Rb2FeVO5 [P212121] by r2SCAN meta-GGA => largest local moment 3.52 μB, magnetization 0.00 T, FM stabilisation energy against the most favourable competing order -292 meV per magnetic atom
CsCr2As2 [I4/mmm] by r2SCAN meta-GGA (remark: the magnetic order is undecided) => largest local moment 3.36 μB, magnetization 0.59 T, Fermi-level spin polarization magnitude 100 %, FM stabilisation energy against the most favourable competing order 0.0 meV per magnetic atom
NiMnFe2O6 [R3] by r²SCAN+U => largest local moment 3.90 μB, magnetization 0.59 T, FM stabilisation energy against the most favourable competing order -84 meV per magnetic atom
MnCoRuSi [F-43m] by r2SCAN meta-GGA => largest local moment 3.10 μB, magnetization 0.99 T, Fermi-level spin polarization magnitude 84 %, FM stabilisation energy against the most favourable competing order 14 meV per magnetic atom; vs experiment: MnCoRuSi (alloy, Fm-3m): saturation moment per atom = 0.98 μB (3 K, vibrating sample magnetometry)